With HSE, we obtain for the (100) surface of BaIrAs2 in Cmcm (11.5 Å film) (remark: doubtful: it includes the strain energy of another functional's geometry) a surface energy of 0.86 J/m^2.
With GGA-PBEsol, we obtain for the neutral V_Hf defect in MnHfAs₂ in P-3m1, No. 164 (32-atom cell, from the pure elements) a formation enthalpy of 2.50 eV.
Calculations on the Pd_Zn defect in ilmenite-type ZnTiO₃ (1 in 8) with DFT-LDA yield a calculated E_gap (HOMO-LUMO) of 0.433 eV.
Calculations on the Hg_Al defect in delafossite AgAlO₂ in R-3m, No. 166 (1 in 7) with GGA-PBEsol yield a substitution energy of 8.98 eV.
With PBEsol+DMFT, we obtain for the Pd_Al defect (12-fold site) in Fe₅Al₈ in I-43m, No. 217 (1 in 16) a largest screened d-shell local moment in the paramagnetic phase of 1.538 μB and an instantaneous d-shell moment (maximum over sites) of 2.157 μB.
Calculations on P substituting for S (next to 2 Nb and 1 W) in a sheet of NbWS2Te2 (1 in 12) with r²SCAN+SOC (remark: doubtful: the cells may differ in a second way, such as a distortion that only some of them made, so their differences needn't come from the stated change) yield a work function φ of 5.00 eV.
With GGA-PBEsol, we obtain for the Ru_Sn defect in ilmenite CdSnO₃ (1 in 8) a total spin moment ms of the cell of 2.073 μB and a max. atomic spin moment ms of 1.474 μB.
With HSE, we obtain for ZrTiSi in I4/mmm, No. 139 (remark: doubtful: it includes the strain energy of another functional's geometry) a heat of formation of -0.83 eV/atom.
Calculations on the (100) surface of LaScRhSi2 in I-4m2 (6.2 Å film) with HISS yield a work function φ of 3.64 eV.
Calculations on Ta₈Pt(001) in Fmmm, No. 69 (13.6 Å film) with GGA-PBEsol yield a work function φ of 4.81 eV.
With r²SCAN, we obtain for Sb substituting for Pb (site 1 of 3) in SrPb3Ti4O12 in Amm2 (1 in 6) a lattice parameter a of 7.776 Å, a unit cell dimension b of 7.745 Å, a c-axis lattice parameter of 8.510 Å, an average of the 4 shortest interatomic distances from the doping site of 2.109 Å and a ΔV_atom/V_atom of -0.524 %.
Calculations on Ag₅Cu₃(100) in I4mm, No. 107 (5.9 Å film) with r²SCAN+SOC (remark: doubtful: it includes the strain energy of another functional's geometry) yield a surface energy of 1.16 J/m^2.
With WC, we obtain for V₂AuS₄(100) in Imm2, No. 44 (4.7 Å film) (remark: doubtful: it includes the strain energy of another functional's geometry) a surface energy of 1.12 J/m^2.
Calculations on CdAlSbS in R3m with PET-OMat-S (machine-learned potential) yield a K0 of 47 GPa.
Calculations on Pr2Ni2ON3 in Fmmm with PBEsol+DMFT yield a largest screened d-shell local moment in the paramagnetic phase of 0.077 μB, an instantaneous d-shell moment (maximum over sites) of 1.028 μB and a quasiparticle mass enhancement factor m*/mb of 1.114.
Calculations on a (100) film of Ag4In5 (about 10 Å thick, with Sn for the outermost In) with r²SCAN yield a work function φ of 4.16 eV.
Calculations on the Au_Pt defect in Mg₂PtPd in Cmmm, No. 65 (1 in 8) with MN15-L yield a density of electronic states g(E) within roughly 0.4 eV on either side of the Fermi level of 0.273 states/eV per atom.
Calculations on Y2VIrRh2 in C2/m with PET-OMAD-S (machine-learned potential) yield a G_VRH of 57.02 GPa, an aggregate Young's modulus Y (VRH) of 152.4 GPa, a max. Γ phonon freq. (computed cell) of 269.1 cm-1, an enthalpy of mixing ΔH_mix from the R-3m end members Y₂VIr₃ and Y₂VRh₃ of -0.077 meV atom⁻¹, a Voigt-Reuss-Hill Poisson ratio ν_VRH of 0.336 and a longitudinal sound velocity vl (polycrystalline) of 4.790 km s⁻¹.
With GGA-PBEsol, we obtain for BaMg₂AgZn(100) in I4mm, No. 107 (9.1 Å film) a density of electronic states g(E) within roughly 0.2 eV on either side of the Fermi level of 0.598 states/eV per atom.
Calculations on Rb₂Na₂Cd₂TeSe₃ in Pm, No. 6 with DFT-LDA (remark: doubtful: it includes the strain energy of another functional's geometry) yield an enthalpy of mixing ΔH_mix from the P2/m end members RbNaCdTe₂ and RbNaCdSe₂ of 5.189 meV atom⁻¹.
Calculations on the neutral V_La defect (next to 1 As, 3 S and 2 Sn) in La₄SnAsS₂ in P2/m, No. 10 (32-atom cell, from the pure elements) with r²SCAN yield a formation enthalpy of 4.01 eV.
Calculations on BaSr₂Cu₃As₃ in R32, No. 155 with r²SCAN yield a density of electronic states g(E) within roughly 0.4 eV on either side of the Fermi level of 0.195 states/eV per atom, a G_VRH of 40.13 GPa, an aggregate Young's modulus Y (VRH) of 98.87 GPa, an enthalpy of mixing ΔH_mix from the P-6m2 end members SrCuAs and BaCuAs of 10.56 meV atom⁻¹, a Voigt-Reuss-Hill Poisson ratio ν_VRH of 0.232 and a longitudinal sound velocity vl (polycrystalline) of 4.471 km s⁻¹.
Calculations on In₂Ga₃As₃Sb₂(010) in Cm, No. 8 (4.2 Å film) with vdW-DF2 yield a calculated energy band gap of 1.09 eV.
With MS2, we obtain for InSO₃H in P-1, No. 2 (remark: doubtful) a mh* (harmonic average over directions) of 1.904 m₀.
With r²SCAN, we obtain for KNaSmNbO₅(100) in P4/nmm, No. 129 (5.6 Å film) an IP of 4.16 eV.
Calculations on Hf substituting for V (13-fold site) in V2P in Pnma (1 in 16) with r²SCAN+SOC (remark: doubtful: it includes the strain energy of another functional's geometry) yield a substitution energy of -0.54 eV.
With HSE, we obtain for the Cu_Ta defect in M'-YTaO₄ (1 in 4) a calculated largest spacing between adjacent energy levels near the Fermi level of 3.615 eV and a calculated E_gap (HOMO-LUMO) of 1.471 eV. Experiment gives YTaO4 (P2/c) an optical gap of 5.1 eV (at an unstated temperature, from absorption and luminescence, on a powder).
Calculations on Al substituting for Sn in α-Sn in Fd-3m (6.25% Al) with DFT-LDA yield a density of electronic states g(E) within roughly 0.4 eV on either side of the Fermi level of 0.205 states/eV per atom.
With PET-OMat-S (machine-learned potential), we obtain for Ir4Al2InSn3 in Pm a G_VRH of 50.51 GPa, an aggregate Young's modulus Y (VRH) of 135.1 GPa, a max. Γ phonon freq. (computed cell) of 290.2 cm-1, an enthalpy of mixing ΔH_mix from the P2/m end members Ir₄In₃Sn₃ and Ir₄Al₃Sn₃ of -4.145 meV atom⁻¹, a Voigt-Reuss-Hill Poisson ratio ν_VRH of 0.337 and a longitudinal sound velocity vl (polycrystalline) of 4.230 km s⁻¹.
With DFT-LDA, we obtain for Cd substituting for In (site 2 of 2) in Mg5In4Ga in P4/mmm (1 in 16) (remark: doubtful: it includes the strain energy of another functional's geometry) a substitution energy of -0.05 eV.
Calculations on beta-AgGaO₂(010) (10.6 Å film) with HSE yield a surface energy of 1.05 J/m^2.
With LDA (VWN), we obtain for Ga₂TeS in C2/m, No. 12 (remark: doubtful) an electron effective mass m* of 0.16 m₀.